Calculated properties

We ran DFT (LDA) on LiNbRuSi (space group F-43m) and found that its frequency of the lowest Γ-point optical mode (negative values denote imaginary frequencies) is 238.8 1/cm.

When LaSnSbO6 (space group P-31m) is calculated with DFT-PBEsol, the electron effective mass m* is 0.55 m_0.

When In3NP2 (space group P3m1) is calculated with PET-OMat-S (machine-learned potential), the elastic stiffness coefficient c44 is 28.48 GPa, the Poisson's ratio (Hill) is 0.299, the hardness (Vickers, empirical estimate) is 4.794 GPa, the aggregate compressional wave velocity VP is 4.664 km s⁻¹, the transverse sound velocity vt of the polycrystalline aggregate is 2.496 km s⁻¹ and the Debye temperature from elastic constants is 292.5 K.

We ran DFT-HSE06 on tetragonal lanthanum vanadate and found that its bulk modulus B0 is 113 GPa. Measurements on LaVO4 (I41/amd) find a bulk modulus of 93 GPa (nanostructure, high-pressure XRD).